Calculations on Ti<sub>2</sub>Ir<sub>2</sub>Co<sub>2</sub>CdGa (P-4m2) (on the lattice of Ti2Ir2Co2ZnGa) with DFT-r2SCAN yield a theoretical band gap of 0.00 eV. Calculations on CrSiSe<sub>3</sub> (R-3) with PBE0 yield a theoretical band gap of 2.26 eV. Calculations on diindium selenide (Fmm2) (at 3 GPa) with DFT-PBEsol yield a first-shell In bond distance (max.) of 3.054 Å and a ΔV/V<sub>0</sub> of -10.79 %. Calculations on C4H10N2O4 (Pccn) (-2% biaxial strain in the (010) plane) with rVV10 yield an atomic volume of 8.3 Å3/atom. Experimentally, unstrained C4H10N2O4 (Pccn) has a volume of 8.60 Å³/atom (293 K, diffraction). With DFT-r2SCAN, we obtain for ordered Ti<sub>0.5</sub>Zr<sub>0.5</sub>N (C2/m) an atomic volume of 10.9 Å3/atom. Calculations on CO2 (Pa-3) (at 1 GPa) with DFT (LDA) yield a theoretical band gap of 7.27 eV. With DFT-PBEsol, we obtain for W<sub>2</sub>Mo<sub>2</sub>CrC<sub>5</sub> (Amm2) (-1.5% biaxial strain in the (001) plane) an atomic volume of 9.6 Å3/atom. With DFT-r2SCAN, we obtain for Ti2Co8Zn3InGa2 (I4/mmm) a heat of formation of -0.14 eV per atom. With MACE-MPA-0 (machine-learned potential), we obtain for Cd<sub>4</sub>SnSe<sub>5</sub> (R-3m) a bulk elastic modulus of 54 GPa. Calculations on TiPdGe (Pnma) (at 10 GPa) with vdW-DF-C09 yield a N(E) within ~0.4 eV of E<sub>F</sub> of 0.428 states/eV per atom. With LAK, we obtain for Mg<sub>2</sub>InSbO<sub>6</sub> (R3) an atomic volume of 11.3 Å3/atom. Calculations on AlGaNAs (Pmm2) with DFT-r2SCAN yield an atomic volume of 16.1 Å3/atom.